First-principles data

Formula & Symmetry & System & Method & Remark & Result & observed \\
\hline
Sn (tin) & P6$_3$/mmc & (11-20)-plane biaxial strain: +1.6% & vdW-DF-cx & - & mean atomic volume 36.7 A^3/atom & unstrained Sn (I41/amd): volume 27.06 Å³/atom (298 K, diffraction) \\
Co$_2$NiP$_2$O$_8$ & P2$_1$/c & - & r2SCAN & - & net spin moment 0.00 μB per atom & - \\
ordered ZnSn$_{0.5}$Ge$_{0.5}$N$_2$ & Pc & +2% [100] uniaxial strain & HSE06@PBE & - & calculated band gap 1.93 eV & - \\
ScAu2CrO4 & P-3m1 & - & PBE & - & ΔH$_f$ -1.74 eV atom⁻¹ & - \\
BaSrAs4O12 & P2/m & - & PBE & - & ΔH$_f$ -1.75 eV atom⁻¹ & - \\
ScAlO$_3$ (scandium aluminate) & R3c & - & HSE03 & - & calculated smallest direct gap 6.490 eV & - \\
LaScAl$_2$O$_6$ & R32 & - & PBEsol & - & conduction-band effective mass 2.07 m0 & - \\
CaPbSn$_2$O$_6$ & P4/mmm & - & PBEsol & - & mean atomic volume 13.3 A^3/atom & - \\
ordered Mg$_{0.5}$Hg$_{0.5}$Te$_5$ & C2/m & - & SCAN & - & density of electronic states g(E) within roughly 0.4 eV on either side of the Fermi level 0.293 states/eV per atom & - \\
InGaPAs & P3m1 & -2% uniaxial strain along [0001] & PET-OMat-S (machine-learned potential) & - & mean atomic volume 24.8 A^3/atom & - \\
HfTaNbSi$_6$ & P2 & - & MACE-MPA-0 (machine-learned potential) & - & bulk modulus 212 GPa & - \\
MgZn$_2$O$_3$ & Cmc2$_1$ & (001)-plane biaxial strain: -3% & PBEsol & - & maximum first-shell bond length around zinc 1.964 Å; lattice strain Δd/d$_0$ of the (001) planes 3.014 % & - \\
ordered Hf$_{0.5}$Zr$_{0.5}$SeTe & P-3m1 & (0001)-plane biaxial strain: +3% & rSCAN & - & density of electronic states g(E) within roughly 0.2 eV on either side of the Fermi level 0.190 states/eV per atom & - \\
ordered In$_{0.5}$Al$_{0.5}$N & P-4m2 & - & PBEsol & - & mean atomic volume 12.8 A^3/atom & - \\
RuHfSr2O6 & I4/m & - & PBEsol & - & unit cell dimension a 5.614 Å; cell length c 8.052 Å; density ρ 7.208 g/cm³; mean NN distance 2.108 Å & - \\
SnZnSSe & R3m & - & MACE-MPA-0 (machine-learned potential) & doubtful: it relaxed to a cell whose proportions differ from the given one's by over 8% & mean atomic volume 30.6 A^3/atom & - \\